Compound & Symmetry & experiment & Method & Remark & Result \\
\hline
monoclinic Y$_4$GaPSe$_2$ & P2/m & - & DFT-r2SCAN & - & bulk modulus B 74 GPa \\
CuAlTiS4 & Imma & - & DFT-r2SCAN & - & ε$_1$ at 633 nm 4.2; dielectric loss factor ε″ at 633 nm wavelength 8.9 \\
triclinic Ag$_3$Mg$_4$Mo$_6$O$_{24}$ & P$\bar{1}$ & - & DFT-r2SCAN & - & bulk modulus B 66 GPa \\
C18H36N8O8S2 & P-1 & - & r²SCAN+rVV10 & - & a-axis hole effective mass 3.9 m_0 \\
monoclinic ZnCrSnF$_6$ & Cc & - & r²SCAN+U & - & abs(C$_Q$) for Cr 3.88 MHz; highest nuclear quadrupole resonance frequency of chromium 1.99 MHz; electric field gradient (EFG) V$_{zz}$ at tin nuclei -17.5 ×10²¹ V/m²; asymmetry parameter η of the Sn EFG tensor 0.06 \\
monoclinic Ba$_2$CaGa$_2$As$_4$ & C2/m & - & r²SCAN+rVV10 & - & band gap pressure coefficient -1.5 meV/GPa; computed hydrostatic deformation potential of the gap (dE_g/dlnV) 0.07 eV; computed dE_g^dir/d ln V -0.55 eV; bulk modulus 46.0 GPa \\
orthorhombic SrAlSi$_2$ & Pnma & - & DFT-r2SCAN & - & formation energy per atom -0.3 eV atom⁻¹ \\
monoclinic Ca$_5$SnBr$_{12}$ & C2/m & - & r²SCAN+rVV10 & - & volume 32 Å³/atom \\
monoclinic HfZr$_5$C$_5$ & C2/m & - & DFT-r2SCAN & metallic, and in good metals electrons carry most of the heat & ratio of bulk modulus to shear modulus 1.40; v$_l$ 7.32 km s⁻¹; transverse sound velocity 4.43 km s⁻¹; average speed of sound 4.89 km s⁻¹; characteristic Debye temperature Θ 602 K; minimum lattice thermal conductivity κ$_{min}$ 1.5 W/mK \\
C6H6CdN4O4 & P-1 & - & r²SCAN+rVV10 & - & shortest O–H bond length 0.97 angstrom; shortest C–H bond length 1.08 angstrom; nearest-neighbour spacing d(N–N) 1.15 angstrom; shortest C–O bond length 1.26 angstrom; shortest O–N bond length 1.32 angstrom; nearest-neighbour spacing d(C–C) 1.37 angstrom \\
CuSb2 & P-3m1 & - & r²SCAN+rVV10 & - & computed VBM–CBM gap 0.0 eV \\
hexagonal NdPt$_2$B & P6$_2$22 & volume = 16.73 Å³/atom (diffraction) & DFT-r2SCAN & - & volume 17 Å³/atom \\